Computed values

## ZrSn2S3Se3 (#156)
r2SCAN+D3(BJ)-ATM results
E_form: -0.9 eV atom⁻¹

## BaMg4Ga2Si (P4/mmm)
DFT-PBEsol results
wavenumber of the lowest-lying optical phonon at the Brillouin zone centre (negative if imaginary): 85.28 cm^-1

## Pb4Cd2S3Se3 (#12)
DFT-HSE06 results
cell volume per atom: 26 Å³ per atom

## intermetallic Ca2AgSn (#225)
DFT (LDA) results
E_form: -0.6 eV atom⁻¹

## gold gallium oxide AuGaO2 (#166), at 15 GPa
r2SCAN+rVV10 results
cell volume per atom: 11 Å³ per atom

## C2BiSbO6 (#160)
r2SCAN+rVV10 results
E_form: -1.3 eV atom⁻¹

## intermetallic CoPt (#51)
r2SCAN-L results
electronic DOS in a window of about ±0.2 eV centered on the Fermi energy: 0.976 states/eV per atom
average Fermi velocity: 3.168 10⁵ m/s
spin polarization P close to the Fermi level: -66.44 %
largest local spin magnetic moment μ_spin: 2.015 μ_B
observed: CoPt (P4/mmm): ordered moment 1.7 μB (powder, for Co, neutron diffraction)

## intermetallic ScHfNi (#129)
DFT-r2SCAN results
(ρλ)_c: 14.20 10⁻¹⁶ Ω m²

## SnGe2Si5 (I-42m)
DFT-HSE06 results
remark: without LO-TO splitting
top zone-centre optical mode: 491 cm^-1

## potassium lithium gallium sulfide KLiGa2S4 (#82)
DFT-PBEsol results
wavenumber of the lowest-lying optical phonon at the Brillouin zone centre (negative if imaginary): 81.71 cm^-1
relative permittivity εr (electronic contribution, averaged over directions): 4.941
n_avg (long-wavelength limit, mean over directions): 2.223
signed birefringence (nε − nω): -0.060

## Al2PbBr6 (R3)
DFT (LDA) results
wavenumber of the lowest-lying optical phonon at the Brillouin zone centre (negative if imaginary): 27.87 cm^-1

## francium yttrium selenide FrYSe2 (#166), +1.6% uniaxial strain along [11-20]
DFT-HSE06 results
cell volume per atom: 34 Å³ per atom

## In2Sc3N5 (R3m)
DFT-HSE06 results
computed Eg (direct): 2.448 eV

## Nb2CSb MAX phase
r2SCAN+SOC results
electronic DOS in a window of about ±0.2 eV centered on the Fermi energy: 0.518 states/eV per atom

## intermetallic TaVFe4Ga2 (#139)
MACE-MPA-0 (machine-learned potential) results
C44: 120.5 GPa
νH: 0.302
polycrystalline P-wave velocity: 5.668 km s⁻¹
polycrystalline transverse sound velocity: 3.017 km s⁻¹
ΘD (elastic): 431.3 K

## intermetallic Ti3ReAu2 (#123)
DFT-HSE06 results
E_form: -0.5 eV atom⁻¹